{"compound": "argutite (germanium oxide)", "method": "LDA", "volume [Å^3/atom]": 9.2, "experiment": "volume = 9.22 Å³/atom (diffraction)"}
{"compound": "tetragonal Sr₂HfZrO₆", "space_group": "P4/mmm", "system": "6 GPa", "method": "PET-OMat-S (machine-learned potential)", "G_VRH [GPa]": 100.3, "VRH Young's modulus [GPa]": 254.4, "elastic tensor component C11 [GPa]": 309.6, "elastic tensor component C12 [GPa]": 151.9, "elastic tensor component C13 [GPa]": 87.40, "elastic tensor component C33 [GPa]": 374.3}
{"compound": "monoclinic ordered Si₁.₅Ge₁.₅N₄", "space_group": "C2", "method": "HSE06@PBE", "computed bandgap [eV]": 4.52}
{"compound": "rhombohedral GaInO₃", "space_group": "R32", "system": "+1.5% [0001] uniaxial strain", "method": "HSE06@PBE", "computed minimum direct band gap [eV]": 3.286, "experiment": "unstrained GaInO3 (β-Ga2O3 type, C2/m): band gap = 3.3 eV (approximate)"}
{"compound": "rhombohedral Ti₅C₂N₃", "space_group": "R-3m", "system": "(0001) plane strained biaxially by -1%", "method": "PBEsol", "lattice constant a [Å]": 2.969, "lattice parameter c [Å]": 36.98, "ρ [g cm⁻³]": 5.391, "mean nearest-neighbour (NN) spacing [Å]": 2.104, "shortest Ti–neighbor distance in the first coordination shell [Å]": 2.094, "longest Ti–neighbour distance in the first coordination sphere [Å]": 2.126}
{"compound": "cubic Cu₂CoSn", "space_group": "Fm-3m", "method": "PBEsol", "remark": "not the ground state", "ρ [g cm⁻³]": 9.517, "mean nearest-neighbour (NN) spacing [Å]": 2.585, "lattice constant a [Å]": 5.969, "average distance from the Co site to its 8 nearest neighbors [Å]": 2.585, "experiment": "a = 5.982 Å (Heusler)"}
{"compound": "trigonal GeBi₃SbTe₇", "space_group": "P3m1", "system": "(0001) plane strained biaxially by +2.4%", "method": "rev-vdW-DF2", "remark": "doubtful: the gap is so narrow that the bands may be inverted", "effective mass of electrons [m₀]": 0.11}
{"compound": "rhombohedral tantalum(IV) sulfide", "space_group": "R-3m", "method": "PET-OMat-S (machine-learned potential)", "remark": "doubtful: it includes the strain energy of another functional's geometry", "formation enthalpy [eV/atom]": -1.02, "experiment": "TaS2 (phase not stated): formation enthalpy = -354 kJ/mol (298.15 K)"}
{"compound": "tetragonal Sc₂VS₄Cl₂", "space_group": "I4/mmm", "method": "PBE", "magnetic moment [μ_B/atom]": 0.11}
{"compound": "tetragonal TaNbO₅", "space_group": "I4mm", "method": "PET-OMAD-S (machine-learned potential)", "volume [Å^3/atom]": 18.8}
{"compound": "L10 TiGa", "system": "(001) plane strained biaxially by -1.2%", "method": "PBEsol", "remark": "doubtful", "mean in-plane stress σ∥ (positive = tensile) [GPa]": -2.493}
{"compound": "GaAl3O6", "space_group": "R3", "system": "+0.8% biaxial strain in the (0001) plane", "method": "PBE", "lattice constant a [Å]": 4.911, "lattice parameter c [Å]": 13.19, "ρ [g cm⁻³]": 4.460, "mean nearest-neighbour (NN) spacing [Å]": 1.896, "shortest Al–neighbor distance in the first coordination shell [Å]": 1.889, "longest Al–neighbour distance in the first coordination sphere [Å]": 2.011}
{"compound": "trigonal In₄Ga₂As₃Sb₃", "space_group": "P3m1", "method": "PBEsol", "volume [Å^3/atom]": 29.5}
{"compound": "cubic cesium lead trichloride", "space_group": "Pm-3m", "system": "(111) plane strained biaxially by -1.6%", "method": "GLLB-SC", "computed minimum direct band gap [eV]": 3.217}
{"compound": "fluorite-type cobalt disilicide", "space_group": "Fm-3m", "system": "(001) plane strained biaxially by -3%", "method": "GFN1-xTB (tight binding)", "remark": "without LO-TO splitting", "top zone-centre optical mode [cm^-1]": 359}
{"compound": "AuAlSSe", "space_group": "Pmn21", "method": "PBEsol", "lattice constant a [Å]": 3.707, "b-axis lattice constant [Å]": 10.60, "lattice parameter c [Å]": 3.890, "ρ [g cm⁻³]": 7.280, "mean nearest-neighbour (NN) spacing [Å]": 2.463}